Computed values

Crystal & Symmetry & System & Method & Remark & Result & experimental value \\
\hline
Mg$_3$NH$_3$ & Pm-3m, cubic & - & GGA-PBEsol & - & lowest ω$_{opt}$(Γ) (< 0 if imaginary) 186.9 cm-1; average ε$_∞$ 4.688; directionally averaged long-wavelength refractive index 2.165; birefringence Δn (n$_e$ − n$_o$) 0.000 & - \\
CoAl & P2$_1$3, cubic & - & GGA-PBE & - & maximum spin magnetic moment on a single atom 0.000 μ_B & - \\
CdI$_2$ & - & 2D sheet & HSE & - & ionization potential 7.1 eV & - \\
AlB$_3$P$_4$ & Imm2, orthorhombic & - & GFN1-xTB (tight binding) & - & mean atomic volume 19 Å3/atom & - \\
SrHfTa2O8 & Cm & - & GGA-PBE & doubtful: it includes the strain energy of another functional's geometry & formation enthalpy -3.1 eV per atom & - \\
NbW$_3$S$_8$ & P-6m2, hexagonal & - & rev-vdW-DF2 & - & cell parameter a 3.206 Å; unit-cell parameter c 24.59 Å; density 6.834 g/cm3; ⟨d$_{NN}$⟩ 2.430 Å & - \\
ordered In$_{0.5}$Ga$_{0.5}$As & Aem2, orthorhombic & -1.5% [001] uniaxial strain & PBE0 & - & calculated band-gap energy 1.4 eV & In0.5Ga0.5As (alloy, F-43m): band gap = 0.72 eV (polycrystal, 300 K, direct, n = 5e16 to 2.5e18 cm-3, photoconductivity) \\
Mg2InGaAl2O8 & Pm & - & MACE-MPA-0 (machine-learned potential) & - & B$_0$ 163 GPa & - \\
In2PAs & P3m1 & - & GGA-PBEsol & - & density 5.209 g/cm3; ⟨d$_{NN}$⟩ 2.571 Å; cell parameter a 4.220 Å; unit-cell parameter c 6.936 Å; avg. NN distance at the In site (4 neighbors) 2.590 Å & - \\
PdCoNi$_2$ & F-43m, cubic & - & GGA-PBE & - & DOS near E$_F$ (about ±0.2 eV) 1.254 states/eV per atom; mean magnitude of the group velocity on the Fermi surface 2.319 10⁵ m/s; spin polarisation of the electronic states near the Fermi level -75.68 %; maximum spin magnetic moment on a single atom 2.004 μ_B & - \\
In$_5$ScN$_6$ & P31m, trigonal & - & PET-MAD-S 1.6 (machine-learned potential) & without LO-TO splitting & highest-frequency Γ mode without LO–TO splitting 579 cm-1 & - \\
In3AsSb2 & I-4m2 & +1.5% biaxial strain in the (100) plane & GGA-PBEsol & - & unit-cell parameter c 19.35 Å; density 5.544 g/cm3; ⟨d$_{NN}$⟩ 2.757 Å; smallest first-neighbour distance of arsenic 2.691 Å; largest As–ligand distance in the first coordination shell 2.712 Å; out-of-plane strain normal to (100) -1.036 % & - \\
Hg$_3$S$_2$Te & P3m1, trigonal & - & SevenNet-0 (machine-learned potential) & - & mean atomic volume 30 Å3/atom & - \\
Sr$_2$SnTiO$_6$ & P4/mmm, tetragonal & under 3 GPa pressure & GGA-PBEsol & - & mean atomic volume 12 Å3/atom & - \\
Ga4AlPAs4 & I-4m2 & - & GGA-PBEsol & - & electron effective mass 0.06 mₑ & - \\
NaLaZr$_2$O$_6$ & Pmm2, orthorhombic & - & SevenNet-l3i5 (machine-learned potential) & - & mean atomic volume 15 Å3/atom & - \\
TiCrP$_4$ & Pnnm, orthorhombic & - & GGA-PBE & - & cell parameter a 8.243 Å; cell parameter along the b axis 12.14 Å; unit-cell parameter c 3.326 Å & - \\
tungsten vanadium sulfide WVS4 & P-6m2, no. 187 & - & GGA-PBE & - & calculated band-gap energy 0.0 eV & - \\
ordered InGa$_{0.5}$Al$_{0.5}$O$_3$ & R3, rhombohedral & +1.5% [11-20] uniaxial strain & GGA-PBEsol & - & ΔE vs. the undeformed cell 1.819 meV atom⁻¹; uniaxial stress σ (positive in tension) 3.850 GPa & - \\
ordered In$_{0.5}$Ga$_{0.25}$Al$_{0.25}$As & Pmm2, orthorhombic & -2.4% equibiaxial strain in (100), other strain components zero & GGA-PBEsol & - & ⟨d$_{NN}$⟩ 2.470 Å; smallest first-neighbour distance of indium 2.565 Å; largest In–ligand distance in the first coordination shell 2.575 Å & - \\
B3 AlAs & - & -2% (001) biaxial strain & GFN1-xTB (tight binding) & - & mean atomic volume 21 Å3/atom & unstrained AlAs (F-43m): volume = 22.67 Å³/atom (diffraction) \\
NaLiMn$_3$O$_6$ & C2, monoclinic & - & HSEsol & - & maximum spin magnetic moment on a single atom 3.711 μ_B & - \\
ordered Ta$_{1.5}$Nb$_{1.5}$Sn & R32, rhombohedral & - & MACE-MPA-0 (machine-learned potential) & - & elastic tensor component C$_{44}$ 70.34 GPa & - \\
Sc$_3$BN$_4$ & P2$_1$/m, monoclinic & - & r²SCAN & - & calculated band-gap energy 0.9 eV & - \\